Calculated properties

| Formula | Symmetry | System | Theory | Result | lab value |
|---|---|---|---|---|---|
| Mg$_2$CdZn$_2$O$_5$ | R3m | - | PBE | lattice parameter a 3.323 Å; cell parameter along the c axis 41.25 Å; calculated density 4.694 g cm⁻³; average nearest-neighbor distance ⟨d$_{NN}$⟩ 2.008 Å | - |
| Na2ScBiSb | P4/nmm | +0.8% biaxial strain in the (001) plane | PBEsol | lattice parameter a 4.265 Å; cell parameter along the c axis 16.86 Å; calculated density 4.566 g cm⁻³; average nearest-neighbor distance ⟨d$_{NN}$⟩ 3.058 Å; minimum first-shell distance around Bi 3.026 Å; largest Bi–ligand distance in the first coordination shell 3.487 Å | - |
| Li$_2$CoMn$_3$O$_8$ | R$\bar{3}$m | - | PBE | lattice parameter a 5.737 Å; cell parameter along the c axis 14.14 Å; calculated density 4.519 g cm⁻³; average nearest-neighbor distance ⟨d$_{NN}$⟩ 1.930 Å | - |
| wurtzite BP | - | at 10 GPa | LDA | lattice parameter a 3.106 Å; cell parameter along the c axis 5.157 Å; calculated density 3.222 g cm⁻³; average nearest-neighbor distance ⟨d$_{NN}$⟩ 1.908 Å; minimum first-shell distance around P 1.908 Å; largest P–ligand distance in the first coordination shell 1.927 Å | BP (F-43m) at ambient pressure: density 2.9 g/cm³ |
| Pd2Ni3Si3As6 | I-43m | - | PBE | lattice parameter a 9.973 Å | - |
| NbWS3Te | Pmm2 | +2.4% uniaxial strain along [001] | PBE+D3(BJ) | lattice parameter a 3.290 Å; unit-cell edge length b 12.47 Å; cell parameter along the c axis 5.805 Å; calculated density 6.979 g cm⁻³; average nearest-neighbor distance ⟨d$_{NN}$⟩ 2.475 Å; minimum first-shell distance around Te 2.720 Å | - |
| ScIn$_3$B$_3$ | R3m | +1.5% biaxial strain in the (0001) plane | PBEsol | lattice parameter a 8.760 Å; cell parameter along the c axis 6.532 Å; calculated density 4.841 g cm⁻³; average nearest-neighbor distance ⟨d$_{NN}$⟩ 2.031 Å; minimum first-shell distance around In 2.253 Å; largest In–ligand distance in the first coordination shell 2.450 Å | - |
| ErNbO4 | I-4m2 | +2% biaxial strain in the (001) plane | PBEsol | lattice parameter a 4.073 Å; cell parameter along the c axis 10.55 Å; calculated density 6.150 g cm⁻³; average nearest-neighbor distance ⟨d$_{NN}$⟩ 2.014 Å; minimum first-shell distance around Nb 1.944 Å; largest Nb–ligand distance in the first coordination shell 2.052 Å | - |
| AlB$_3$N$_4$ | Pmm2 | at 1 GPa | PBE+D3(BJ) | lattice parameter a 2.634 Å; unit-cell edge length b 6.466 Å; cell parameter along the c axis 4.702 Å; calculated density 2.394 g cm⁻³; average nearest-neighbor distance ⟨d$_{NN}$⟩ 1.497 Å; minimum first-shell distance around B 1.364 Å | - |
| Ti$_3$Ru$_2$Al$_3$ | Pmm2 | -1.6% uniaxial strain along [100] | PBE | lattice parameter a 3.126 Å; unit-cell edge length b 4.372 Å; cell parameter along the c axis 8.784 Å; calculated density 5.903 g cm⁻³; average nearest-neighbor distance ⟨d$_{NN}$⟩ 2.619 Å; minimum first-shell distance around Al 2.545 Å | - |
| Sr4Bi3 | I-43d | - | PBEsol | lattice parameter a 10.04 Å; calculated density 6.414 g cm⁻³; average nearest-neighbor distance ⟨d$_{NN}$⟩ 3.368 Å; minimum first-shell distance around Sr 3.368 Å; largest Sr–ligand distance in the first coordination shell 3.842 Å | a = 10.101 Å (single crystal, single-crystal X-ray diffraction) |
| breathing pyrochlore CuGaCr$_4$S$_8$ | - | - | PBE | lattice parameter a 9.976 Å; calculated density 3.999 g cm⁻³; average nearest-neighbor distance ⟨d$_{NN}$⟩ 2.334 Å | a = 9.92 Å (A-site-ordered spinel (breathing pyrochlore), 300 K, synchrotron powder XRD) |